Computed values

We ran HSE06 hybrid DFT on CdCaSr$_{4}$ [P4/mmm] (remark: without LO-TO splitting) and found that its highest zone-center phonon frequency is 127 cm-1. When Sn$_{3}$AuSr [I4mm] is calculated with r2SCAN meta-GGA, the density of states within about 0.2 eV of the Fermi level is 0.262 states/eV per atom. When Bi$_{2}$Si$_{3}$Se$_{9}$ [P6$_{3}$/m] is calculated with rev-vdW-DF2, the volume is 30.6 Å³/atom. When AlCu$_{6}$La$_{2}$ [P-3m1] is calculated with SCAN, the density of states within about 0.2 eV of the Fermi level is 0.521 states/eV per atom. When CuHfN2 [I41/amd] is calculated with PET-MAD-S 1.6 (machine-learned potential), the elastic constant C44 is 85.67 GPa, the Poisson's ratio (Hill average) is 0.293, the longitudinal speed of sound in a polycrystal is 5.762 km/s, the transverse speed of sound in a polycrystal is 3.117 km/s and the elastic Debye temperature is 462.3 K. When magnesium tetraboride [Pnma] is calculated with HSE06 hybrid DFT, the computed band gap is 0.69 eV. We ran DFT (PBEsol) on Co$_{3}$WSi$_{5}$ [I-4m2] (+1.6% biaxial strain in the (001) plane) and found that its volume is 13.3 Å³/atom. We ran r2SCAN meta-GGA on Al$_{5}$Ru$_{6}$Si [Cmmm] and found that its bulk modulus is 232 GPa. We ran HSE06 hybrid DFT on Nd2O3 [P-3m1] and found that its largest spin moment on one atom is 2.811 μB. Experiment gives it an ordered moment of 1.87 μB (for Nd, give or take 0.1, at 0.28 K, by neutron diffraction, on a polycrystal). When Ti$_{2}$YN$_{3}$ [I4/mmm] (-1% biaxial strain in the (001) plane) is calculated with PET-OMat-S (machine-learned potential), the volume is 11.2 Å³/atom. When ScIn3AlN5 [R3m] is calculated with DFT (PBEsol), the bulk modulus is 147 GPa. We ran PET-OMat-S (machine-learned potential) on Sn$_{4}$Pt$_{5}$Ag$_{3}$Zr$_{4}$ [P-43m] and found that its lowest optical phonon at the zone centre (negative if imaginary) is -47.61 cm⁻¹. When Rh$_{7}$W [Fm-3m] is calculated with GFN1-xTB (tight binding), the lowest optical phonon at the zone centre (negative if imaginary) is 92.81 cm⁻¹. We ran DFT (PBEsol) on RuAsTe [P2$_{1}$] and found that its computed band gap is 0.76 eV. When Zn$_{8}$SeTe$_{7}$ [Pmm2] (+3.6% shear strain between [100] and [001]) is calculated with BEEF-vdW, the median energy of the optical transitions is 4.457 eV. When MoNbS$_{4}$ [P2/m] is calculated with HSE06+D3(BJ), the computed band gap is 0.00 eV. We ran r²SCAN+SOC on hcp Co [P63/mmc] and found that its density of states within about 0.2 eV of the Fermi level is 0.788 states/eV per atom, its largest spin moment on one atom is 1.784 μB, its largest orbital moment on one atom, in size is 0.083 μB and its energy relative to the Pm-3n structure is -59.72 meV/atom. As measured, it has an ordered moment of 1.71 μB (powder, for Co). We ran DFT (PBEsol) on Al$_{4}$Rh$_{3}$Co$_{2}$ [Pmmm] and found that its formation energy is -0.26 eV/atom. When InSiO$_{3}$ [P-31m] (on the lattice of InGeO3) is calculated with HSE06 hybrid DFT, the computed smallest direct gap is 2.679 eV and the hole mass (harmonic mean over directions) is 1.001 m_e. We ran r2SCAN meta-GGA on Ni$_{2}$PdRuB$_{2}$ [Fmm2] (-2.4% biaxial strain in the (010) plane) and found that its volume is 9.8 Å³/atom. When SnZr$_{2}$ [Pnma] is calculated with OFR2, the volume is 21.9 Å³/atom. We ran HSE06 hybrid DFT on SnHfSSe3 [Pm] (remark: doubtful: it includes the strain energy of another functional's geometry) and found that its formation energy is -0.94 eV/atom. We ran PET-OMat-S (machine-learned potential) on Cr$_{10}$WRe [P-1] (+3% biaxial strain in the (001) plane) and found that its energy relative to the unstrained cell is 28.89 meV/atom and its mean in-plane stress, positive in tension is 12.07 GPa. When GeSi$_{2}$ [Cmcm] is calculated with OFR2, the density of states within about 0.2 eV of the Fermi level is 0.423 states/eV per atom. We ran DFT (PBEsol) on Au$_{5}$AgP [P4/mmm] (on the lattice of MgAu5P) and found that its mean distance to the nearest neighbour is 2.658 Å and its mean distance from the Ag site to its 12 nearest neighbours is 2.903 Å. We ran MACE-MPA-0 (machine-learned potential) on NiNb$_{5}$ [Cmmm] (-2% uniaxial strain along [001]) and found that its volume is 16.9 Å³/atom. As measured, unstrained NiNb5 (Fd-3m) has a volume of 16.44 Å³/atom (diffraction). We ran r2SCAN meta-GGA on Au$_{2}$NaRb$_{3}$P$_{2}$ [Pm] and found that its hole mass (harmonic mean over directions) is 1.502 m_e. When NiAs-type titanium(II) telluride [P6$_{3}$/mmc] (at 3 GPa) is calculated with PET-OMAD-S (machine-learned potential), the volume is 19.9 Å³/atom. In the lab, TiTe (P63/mmc) at ambient pressure shows a volume of 20.34 Å³/atom (diffraction). We ran r2SCAN meta-GGA on AuSr$_{8}$N$_{4}$ [R-3m] (+2.4% shear strain between [11-20] and [0001]) and found that its density of states within about 0.4 eV of the Fermi level is 0.239 states/eV per atom, its energy relative to the unstrained cell is 0.473 meV/atom and its shear stress is 0.202 GPa. When C$_{4}$H$_{11}$NO$_{2}$S [Pmn2$_{1}$] (+1.12% shear strain between [100] and [001]) is calculated with evGW0@r²SCAN, the computed band gap is 9.34 eV. We ran SevenNet-l3i5 (machine-learned potential) on Zn$_{3}$Hg$_{2}$Te$_{5}$ [I-4m2] (+1.5% biaxial strain in the (001) plane) and found that its volume is 32.6 Å³/atom. We ran rMS-RPBEl on InNi$_{2}$Pd [I-4m2] and found that its formation energy is -0.15 eV/atom.